{"compound": "Al₂PAs", "space_group": "Pm", "method": "HSEsol", "theoretical widest DOS gap near the Fermi level EF [eV]": 1.914, "theoretical energy separation between the highest filled and lowest empty states [eV]": 1.914}
{"compound": "MgZn₃O₄", "space_group": "Amm2", "observed": "Mg0.25Zn0.75O (alloy, wurtzite, P63mc): band gap 3.8 eV (film, 300 K, optical absorption)", "method": "PBE0@PBE", "theoretical widest DOS gap near the Fermi level EF [eV]": 3.762, "theoretical energy separation between the highest filled and lowest empty states [eV]": 3.762}
{"compound": "Pb₅S₃SeTe", "space_group": "R3m", "system": "Bi at the Pb position (BiPb) (site 1 of 5), 1 out of 20", "method": "r²SCAN", "theoretical widest DOS gap near the Fermi level EF [eV]": 0.391, "theoretical energy separation between the highest filled and lowest empty states [eV]": 0.000}
{"compound": "Ga₂TeSe", "space_group": "P6₃mc", "observed": "GaTe0.5Se0.5 (alloy, monoclinic, C2/m): band gap 1.8 eV (nanostructure, photoluminescence)", "method": "TASK", "theoretical widest DOS gap near the Fermi level EF [eV]": 1.539, "theoretical energy separation between the highest filled and lowest empty states [eV]": 1.539}
{"compound": "Mg₆S₄TeSe", "space_group": "P3", "system": "Ag at the Mg position (AgMg) (next to 4 S), with 5.56% silver", "method": "PBEsol", "remark": "doubtful: the moment doesn't fit the electron count, so bands are partly filled on this k-mesh", "theoretical widest DOS gap near the Fermi level EF [eV]": 2.418, "theoretical energy separation between the highest filled and lowest empty states [eV]": 0.000}
{"compound": "GeSiO₄", "space_group": "P2₁/c", "system": "Ag at the Si position (AgSi), 1 out of 6", "method": "LDA", "theoretical widest DOS gap near the Fermi level EF [eV]": 1.899, "theoretical energy separation between the highest filled and lowest empty states [eV]": 0.360}
{"compound": "Sr₂GaSbO₆", "space_group": "I4/m", "system": "neutral Sb vacancy defect (VSb), 40-atom simulation cell", "observed": "undoped Sr2GaSbO6 (I4/m): band gap 3.52 eV (powder, 295 K, diffuse reflectance)", "method": "PBEsol+D3(BJ)", "theoretical widest DOS gap near the Fermi level EF [eV]": 1.931, "theoretical energy separation between the highest filled and lowest empty states [eV]": 0.000}
{"compound": "YSc2In2N5", "space_group": "R-3m", "method": "AM05", "theoretical widest DOS gap near the Fermi level EF [eV]": 0.643, "theoretical energy separation between the highest filled and lowest empty states [eV]": 0.643}